Calculated properties

## stannite-type InMn₂CuSe₄, -2.25% biaxial (001) strain at constant perpendicular cell length
DFT-PBEsol results
calculated direct band gap: 0.923 eV

## HfZr2Cu [P4/mmm], +1.6% biaxial strain in the (001) plane, other dimensions held
sX-LDA results
density of electronic states g(E) within roughly 0.2 eV on either side of the Fermi level: 0.810 states/eV per atom
mean magnitude of the group velocity on the Fermi surface: 3.152 10⁵ m/s

## GaAsO₃ [R3m, #160]
HSE06+BSE results
real part of the complex refractive index at 589 nm with excitonic effects: 2.079

## Pd2B [Pnnm]
PET-MAD-S 1.6 (machine-learned potential) results
average volume per atom: 12.7 Å3/atom
measured: volume 12.47 Å³/atom (diffraction)

## rock-salt InAs [Fm-3m]
OFR2 results
density of electronic states g(E) within roughly 0.2 eV on either side of the Fermi level: 0.561 states/eV per atom
mean magnitude of the group velocity on the Fermi surface: 7.966 10⁵ m/s

## A15 V₃As
DFT-PBEsol results
average volume per atom: 12.7 Å3/atom

## K2AgAuTe2 [P-6m2]
LAK results
calculated band gap Eg: 0.00 eV

## InSe [I4/mmm]
r2SCAN+D4 results
density of electronic states g(E) within roughly 0.2 eV on either side of the Fermi level: 0.057 states/eV per atom
energy per atom referenced to the R3m structure: 54.92 meV atom⁻¹